With TM, we obtain for rhombohedral MnMo$_{3}$S$_{8}$ [R$\bar{3}$m, rhombohedral] (remark: doubtful: it includes the strain energy of another functional's geometry) an enthalpy of mixing ΔH$_{mix}$ from the R$\bar{3}$m end members MnS$_{2}$ and MoS$_{2}$ of 61.29 meV/atom.
As measured, Zr2Co (I4/mcm) has a formation enthalpy of -79.3 kJ/mol (by direct synthesis calorimetry). Calculations on Zr2Co [I4/mcm] with LDA yield an E$_{f}$ of -0.33 eV per atom.
With r²SCAN, we obtain for trigonal FePd$_{2}$Al$_{3}$ [P$\bar{3}$m1, trigonal] (remark: not the ground state) a net magnetic moment μ of 0.29 μB per atom.
Calculations on trigonal GaPSiS [P3m1, trigonal] with MGGAC yield a hole effective mass m$_{h}$* harmonically averaged over directions of 0.489 m0.
Calculations on monoclinic Sr$_{4}$GeSI$_{2}$ [P2/m, monoclinic] with HSE06 yield an E$_{f}$ of -1.54 eV per atom.
With SG4, we obtain for Cs2LaBiSe4 [P2/m] a direction-averaged optical dielectric constant of 6.841 and a static refractive index n(0) averaged over directions of 2.615.
Calculations on Ba2CuO2F2 [I4/mmm] with HSE06 yield a density of states N(E) averaged over approximately E$_{F}$ ± 0.2 eV of 0.085 states/eV per atom, a shear modulus (VRH average) of 38.68 GPa, a Young's modulus E in the Hill approximation of 100.6 GPa, a C$_{11}$ of 160.1 GPa, a C$_{12}$ of 64.31 GPa and a C$_{13}$ of 44.81 GPa.
With HSE06, we obtain for tetragonal Rb$_{2}$AlH$_{5}$ [P4/mmm, tetragonal] (remark: without LO-TO splitting) a maximum zone-center phonon frequency (no LO-TO splitting) of 1508 cm-1.
With SG4, we obtain for tetragonal ScAlGe [I4/mmm, tetragonal] a volume of 17.6 Å³ per atom.
With HSE06, we obtain for orthorhombic InAl$_{3}$Sb$_{4}$ [Pmm2, orthorhombic] a computed minimum vertical band gap of 1.663 eV.
With r2SCAN+D3(BJ)-ATM, we obtain for monoclinic CaGe$_{4}$O$_{9}$ [C2, monoclinic] (biaxially strained by +1% in the (010) plane, cell otherwise fixed) a direction-averaged optical dielectric constant of 3.280 and a static refractive index n(0) averaged over directions of 1.811.
As measured, unstrained CdS (zincblende, F-43m) has a band gap of 2.4 eV (300 K, direct). With r2SCAN+D4, we obtain for hawleyite (cadmium(II) sulfide) (+1.6% uniaxial strain parallel to [111]) a computed bandgap of 1.50 eV.